Calculated properties

Crystal  Symmetry  Case  Functional  Volume [Å³ per atom]  lab value
BGa₃N₈Y₄  Pm  -  DFT-PBE  15  -
BiO₆Sr₂Ta  R3̄  -  SevenNet-l3i5 (machine-learned potential)  15  -
AsFRe  P6̄m2  -  rev-vdW-DF2  15  -
MoNbS₈W₂  Pmm2  -1% (010) biaxial strain  PBE+D3(BJ)  17  -
GeN₄OSeSi₃  P1  P1 atomic arrangement with 54% mixed pairs  DFT-PBEsol  13  -
In6N5P  P3m1  +0.8% biaxial strain in the (0001) plane  GFN1-xTB (tight binding)  19  -
O₆Si₂Sn  C2  -0.75% (001) biaxial strain  DFT-PBEsol  14  -
ordered W₀.₅Mo₀.₅O₃  P4/mmm  under 12 GPa  PET-OMat-S (machine-learned potential)  13  -
Al₃CoNi₂  C2/m  -  DFT-PBE  12  -
Cu₂NiSn  Pmmn  +1.5% (001) biaxial strain  DFT-PBEsol  13  unstrained Cu2NiSn (Fm-3m): volume = 13.26 Å³/atom (diffraction)
MgO₂Sn  P4mm  under 4 GPa  r2SCAN+D3(BJ)  15  -
O₈ScTa₂Y  P2  +0.8% (001) biaxial strain  DFT-PBEsol  12  -